First-principles data

When rutile-type SiO2 is calculated with LDA, the calculated band gap is 5.3 eV. Experiment gives it an optical gap of 8.75 eV (single crystal, 290 K, optical absorption threshold).
We ran rSCAN on rutile SnO2 and found that its calculated band gap is 1.7 eV. As measured, it has a band gap of 3.6 eV (n-type).
We ran PBEsol on ThCr2Si2 (I4/mmm, tetragonal) (+3% biaxial strain in the (001) plane) and found that its calculated band gap is 0.0 eV.
When Pb2ZnS2Se (P3m1, trigonal) is calculated with LAK, the calculated band gap is 1.2 eV.
We ran RPBE on TiSiC2 (R3m, rhombohedral) and found that its calculated band gap is 1.3 eV.
We ran PBE on ZnIn5 (R32, rhombohedral) and found that its calculated band gap is 0.0 eV.
When Rb4Si2GeCS2 (Cm, monoclinic) (+0.8% uniaxial strain along [100]) is calculated with HSE06@PBE, the calculated band gap is 1.6 eV.
We ran PBEsol on In2GaP3 (P3m1, trigonal) and found that its calculated band gap is 0.5 eV.
We ran PBEsol on K2Na2OI2 (I4/mmm) (+5.4% shear strain between [100] and [001]) and found that its calculated band gap is 1.4 eV.
When InAl5N6 (R3, rhombohedral) (on the lattice of GaAl5N6) is calculated with r2SCAN, the calculated band gap is 3.7 eV.
When ScZnInO4 (R3m, rhombohedral) (+1.5% shear strain between [0001] and [11-20]) is calculated with LDA, the calculated band gap is 1.8 eV.
We ran PBEsol on Bi2RuFeO6 (R3, rhombohedral) (+1.2% uniaxial strain along [0001]) and found that its calculated band gap is 0.0 eV.